Task: estimate the DFT (PBEsol) result for hexagonal CdS.
Answer: volume 24.6 Å³/atom
Experimentally, it has a volume of 25.12 Å³/atom (diffraction).

Q: What does MACE-MPA-0+D3(BJ) (machine-learned potential) give for 4H-SnS2?
A: The volume is 22.2 Å³/atom.

Task: estimate the PBE+rVV10L result for tetragonal Sr2HfRuO6 [I4/m, #87].
Answer: volume 13.0 Å³/atom

Task: estimate the DFT (PBEsol) result for trigonal V2C [P-3m1, #164].
Answer: volume 10.6 Å³/atom
As measured, V2C (Pbcn) has a volume of 10.99 Å³/atom (diffraction).

Task: estimate the DFT (PBE) result for NbFeSb [F-43m].
Answer: volume 17.6 Å³/atom

Task: estimate the DFT (PBEsol) result for monoclinic ordered Ge0.375Si0.625 [Cm, #8].
Answer: volume 20.9 Å³/atom

Task: estimate the MACE-MPA-0 (machine-learned potential) result for monoclinic Li2ZrO3.
Answer: volume 10.5 Å³/atom

Task: estimate the PET-MAD-S 1.6 (machine-learned potential) result for monoclinic Bi2Sb2STe5 [Cm, #8].
Answer: volume 33.9 Å³/atom